Simulation summary

r²SCAN with semicore states gives an O atom (bonded to 1 Ga and 2 Zn at 1.87 to 1.91 Å) in InGaZnO4 with an amorphous structure (non-defective cell, melt-quench realization 2) (remark: such values missed their lab check; a learned potential made the glass) a ¹⁷O NMR quadrupolar coupling parameter C_Q of 4.86 MHz.

LAK on r²SCAN geometries predicts that an O atom (bonded to 2 Ga and 1 Zn; 2.96 Å from the defect) at an O vacancy holding two H (charge +2; as one H on metal and a hydroxyl; the missing O was bonded to 1 In and 2 Ga; nearest metals Ga at 1.6 Å, Ga at 2.0 Å, In at 2.6 Å, Ga at 3.2 Å and Ga at 3.3 Å) in a-InGaZnO (In:Ga:Zn = 1:4:1) (remark: such values missed their lab check; a learned potential made the glass) has a ¹⁷O NMR quadrupolar coupling parameter C_Q of -4.40 MHz.

DD-RSH-CAM gives a Ni interstitial in cubic AlAs (remark: a lower state may be missing; less sure for a partly filled d or f shell; this method missed its lab check) a (+2/+1) level relative to the valence band maximum of 0.62 eV and a (+2/+1) level's depth below the conduction band minimum of 1.61 eV.

LC-ωPBE-D3(BJ)/SMD//B3LYP-D4 gives NH3-assisted hydrolysis of the Si–N bond in the silicon nitride cluster model Si(NHSiH3)2(OH)-NHSiH3 in aqueous solution (3 additional explicit water molecules, 1 M etchant, associative mechanism) (remark: this method missed its lab check; in ωB97M-V/SMD it lies below a neighboring minimum, so is no barrier from that side) a relative Gibbs energy of TS4 (Si-N bond breaking, 25 °C, separated reactants set to zero) of 40.4 kJ mol⁻¹.

DD-RSH-CAM gives an Al interstitial in Dy2O3 in Ia-3 (remark: a lower state may be missing; this method missed its lab check on levels) a zero-phonon line (ZPL) for hole capture at q = +2 of 5.08 eV, a reorganization energy for hole capture by the q = +2 defect of 1.06 eV, a mean phonon energy Eph for capture of a hole by the +2 charge state of 51 meV, a lower bound on the Huang–Rhys factor S for hole capture in charge state +2 of 21.0, a classical hole capture barrier (q = +2) of 3.78 eV and a luminescence band maximum for radiative capture of a hole by the defect with charge +2 of 4.01 eV.

HSE06 on r²SCAN+rVV10 geometries gives a nonpolar o-phase (Pbcn) HfO2 (010) film with 5 layers of metal ions and vacuum on both sides (hkl relative to a 4.9 Å × 5.7 Å × 5.2 Å cell, unpassivated) (remark: this method missed its lab check; the k-mesh can miss a band edge) an average bulk-referenced IP of the two surfaces of 8.54 eV.

RPA+rSE@PBEsol//r²SCAN+rVV10 predicts that AlCl3 adsorbed on α-quartz SiO2(0001) with 9.7 F per nm² (coverage 0.70 per nm², intact) (remark: not checked against measurements; counts from the monomer, though the vapour can be largely dimers) has an adsorption energy, negative when adsorption is favourable of -0.59 eV.

HSE06-D3(BJ)//r²SCAN+rVV10 predicts that a neutral P atom on Ge's site in Cl/Ge(001)-(2×1) (1.28 nm² slab cell) (remark: r2SCAN+rVV10 missed its lab check; its electronic state is in doubt) has a segregation energy from layer 9 to layer 6, negative if favorable of -0.03 eV and a segregation energy from the ninth atomic layer to the top atomic layer, with that site's Cl gone to the gas as ½ Cl2 (negative if favourable) of 0.55 eV.

DFT (PBEsol) predicts that W in Im-3m has an a-axis lattice constant of 3.154 Å. In the lab, it shows a = 3.165 Å (diffraction).

PBEsol + transition-state theory with r²SCAN vibrations predicts that a Re vacancy in Re2Al in I4/mmm (remark: the same calculation in r2SCAN missed its lab check on diffusion in compounds; the path's top is no true saddle, so the barrier is a little low) has a log10(D_defect,c / cm² s⁻¹) at 300 °C of -32.8.

HSE06 hybrid DFT gives a Be atom occupying an Al lattice site in wurtzite AlN (remark: not checked against measurements) a no-phonon line energy for electron trapping by the defect in charge state 0 of 4.59 eV, a dFC (electron capture, initial charge state 0) of 1.19 eV, an avg. phonon energy (e⁻ capture at q = 0) of 63 meV, a Huang–Rhys factor S (lower bound, electron capture, q = 0) of 18.9, a classical activation energy for non-radiative electron capture by a centre of charge 0 of 2.42 eV and an emission peak energy for radiative electron capture in charge state 0 of 3.40 eV.

HSE06 ΔSCF on r²SCAN+rVV10 geometries gives an O atom (bonded to C, and to Al of the surface) of intact adsorbed EtCOOH on amorphous Al2O3 surface at a coverage of 7.2 OH per nm² (coverage = 0.90/nm2) (remark: one small patch, and a learned potential made the glass; the surface is metastable, as it has a lower form) an O 1s core ionization energy (relative to the vacuum level of the surface with no adsorbate, calibrated using one experimental peak) of 538.12 eV and a XPS chemical shift of O 1s from the substrate component of 2.13 eV.